[r²SCAN] SnTe₅(100) surface (#10), 5.5 Å thick: calculated energy band gap = 0.20 eV
[PBEsol] Ga₂AlBAs₄(11-20) surface (#160), 7.7 Å thick: calculated energy band gap = 0.85 eV
[HSE06] MnTe2 (Pa-3): calculated energy band gap = 0.00 eV
[vdW-DF2] RuGeSi (P4/nmm), (001) surface, 21.5 Å film: calculated energy band gap = 0.00 eV
[HSE06] Ti₅Te₄(101) surface (#87), 13.8 Å thick: calculated energy band gap = 0.00 eV
[HSE06] Sc₂Ru₃Al(100) surface (#65), 10.8 Å thick: calculated energy band gap = 0.00 eV
[PBEsol] TaRu₃(0001) surface (#194), 6.5 Å thick: calculated energy band gap = 0.00 eV
[HSEsol] Pb₂SnS₂Te(11-20) surface (#164), 6.4 Å thick: calculated energy band gap = 0.00 eV
[HSE06] LaPdSn(001) surface (#62), 15.8 Å thick: calculated energy band gap = 0.00 eV
[HSE06+D3] ScSbSe₃ (#11), sheet, 2-layer: calculated energy band gap = 1.22 eV
[HSE06] SrCu₂SiS₄(100) surface (#121), 6.1 Å thick: calculated energy band gap = 2.55 eV [measured: bulk SrCu2SiS4 (trigonal): band gap 3.4 eV]
[mBEEF] CdAlSbSe (R3m), (11-20) surface, 6.5 Å film: calculated energy band gap = 1.28 eV
[HSE06] MgBe2P2 (P-3m1), (10-11) surface, 14.0 Å film: calculated energy band gap = 1.57 eV
[r²SCAN] Ti₂N₂S (#36): calculated energy band gap = 1.57 eV
[HSEsol] Ag₄In(10-11) surface (#166), 10.3 Å thick: calculated energy band gap = 0.00 eV
[HSE06] ordered Cd₀.₂Zn₀.₈S₀.₆Te₀.₄(010) surface (#44), 6.1 Å thick: calculated energy band gap = 1.70 eV
[r2SCAN+D4] AgHg₂BSe₄ (#82) (remark: doubtful: the gap is so narrow that the bands may be crossed or inverted): calculated energy band gap = 0.10 eV
[r2SCANh] YAgS2 (P3m1): calculated energy band gap = 3.21 eV
[HISS] Ti₂PtNiAl₂ (#187): calculated energy band gap = 0.00 eV
[HSE03] trihafnium tetranitride(10-11) surface (#166), 14.6 Å thick: calculated energy band gap = 1.71 eV [measured: bulk Hf3N4 (I-43d): band gap 2.05 eV (soft X-ray absorption and emission spectroscopy)]
[PBEsol] In2Al2As2PSb (Cm): calculated energy band gap = 0.16 eV
[r²SCAN] Ni₄S, (001) film, thickness t ≈ 10 Å: calculated energy band gap = 0.00 eV
[HSE06] KAuTe₂(100) surface (#127), 16.1 Å thick: calculated energy band gap = 1.42 eV
[HSE06] Pt₂Pd₈Sn (#12): calculated energy band gap = 0.00 eV